First-principles data

WC gives Pb<sub>2</sub>AsI (space group Amm2, orthorhombic) (remark: doubtful: the gap is so narrow that the bands may be crossed or inverted) a calculated E<sub>g</sub> of 0.13 eV.

r2SCAN0 predicts that PbSi<sub>3</sub>C<sub>4</sub> (space group P3m1, trigonal) (+0.75% uniaxial strain along [11-20]) has a calculated E<sub>g</sub> of 1.85 eV.

DFT (PBE) gives ordered K<sub>0.5</sub>Li<sub>0.5</sub>NbSe<sub>2</sub> (space group P-3m1, trigonal) (+1% uniaxial strain along [11-20]) a calculated E<sub>g</sub> of 0.64 eV.

r2SCAN+rVV10 predicts that TiMo3S8 (space group P-6m2) (-3% biaxial strain in the (0001) plane) has a calculated E<sub>g</sub> of 0.00 eV.

PW91 gives GeSb (space group P4/mmm, tetragonal) a calculated E<sub>g</sub> of 0.00 eV.

GW (G₀W₀@PBE) gives ordered Ga<sub>0.75</sub>Al<sub>0.25</sub>N (space group P3m1, trigonal) (+3% biaxial strain in the (0001) plane, other dimensions held) a calculated E<sub>g</sub> of 3.06 eV. When Ga0.75Al0.25N (alloy, amorphous) is measured, the optical gap is 4.1 eV (film, from transmission cutoff near 300 nm, UV-visible transmission).

HSE06 hybrid DFT predicts that GeSiO4 (space group Cmmm) has a calculated E<sub>g</sub> of 5.12 eV.

DFT (PBEsol) gives SrAl<sub>2</sub>HfO<sub>6</sub> (space group R32, rhombohedral) a calculated E<sub>g</sub> of 3.74 eV.

optB86b-vdW gives PbHfO<sub>2</sub>S (space group P4/mmm, tetragonal) (at 6 GPa) a calculated E<sub>g</sub> of 1.39 eV.

LAK gives ZrIr (space group Pm-3m) a calculated E<sub>g</sub> of 0.00 eV.

DFT (PBEsol) predicts that GaAlO<sub>3</sub> (space group R-3, rhombohedral) has a calculated E<sub>g</sub> of 4.04 eV. In the lab, GaAlO3 (alloy, R-3c) shows a band gap of 6.45 eV (film, XPS energy-loss onset).

HSE06+D4 predicts that In2Ga2P3As (space group Cm) has a calculated E<sub>g</sub> of 1.49 eV.

r2SCAN meta-GGA gives Li<sub>3</sub>FeN<sub>2</sub> (space group Ibam, orthorhombic) (at 4 GPa) a calculated E<sub>g</sub> of 0.00 eV.

HSE06@PBE predicts that LaNbO<sub>4</sub> (space group Cmmm, orthorhombic) (on the lattice of YNbO4) has a calculated E<sub>g</sub> of 3.91 eV. In experiments on unstrained LaNbO4 (monoclinic fergusonite, C2/c), the band gap is 4.35 eV (powder, UV-vis diffuse reflectance).

DFT-LDA gives SnO<sub>2</sub> (space group P6<sub>2</sub>22, hexagonal) a calculated E<sub>g</sub> of 1.92 eV. In the lab, SnO2 (rutile, P42/mnm) shows a band gap of 3.7 eV.

DFT (PBEsol) predicts that MnFe2Co (space group Pmmm) (-2.25% uniaxial strain along [100]) has a calculated E<sub>g</sub> of 0.00 eV.

HSE03 predicts that TiSiO4 (space group C2) has a calculated E<sub>g</sub> of 5.16 eV.

PBE+D3(BJ) predicts that HfMo2ReS8 (space group P3m1) has a calculated E<sub>g</sub> of 0.00 eV.

HSE06@PBE gives KNbSe<sub>2</sub> (space group P6<sub>3</sub>/mmc, hexagonal) (-3% biaxial strain in the (0001) plane) a calculated E<sub>g</sub> of 1.16 eV.

DFT (PBE) gives ZnWO<sub>4</sub> (space group F-43m, cubic) (on the lattice of ZnTeO4) a calculated E<sub>g</sub> of 4.93 eV.

RPBE gives L12 NbCo3 (space group Pm-3m) a calculated E<sub>g</sub> of 0.00 eV.

GW (G₀W₀@PBE) gives rutile HfO<sub>2</sub> (-1.5% biaxial strain in the (001) plane) a calculated E<sub>g</sub> of 5.51 eV. When unstrained HfO2 (amorphous) is measured, the band gap is 5.7 eV (electron energy loss spectroscopy).

r2SCAN meta-GGA gives Nb<sub>5</sub>S<sub>4</sub> (space group I4/m, tetragonal) a calculated E<sub>g</sub> of 0.00 eV.

PBE0 predicts that smithsonite (ZnCO3) (space group R-3c) has a calculated E<sub>g</sub> of 6.55 eV.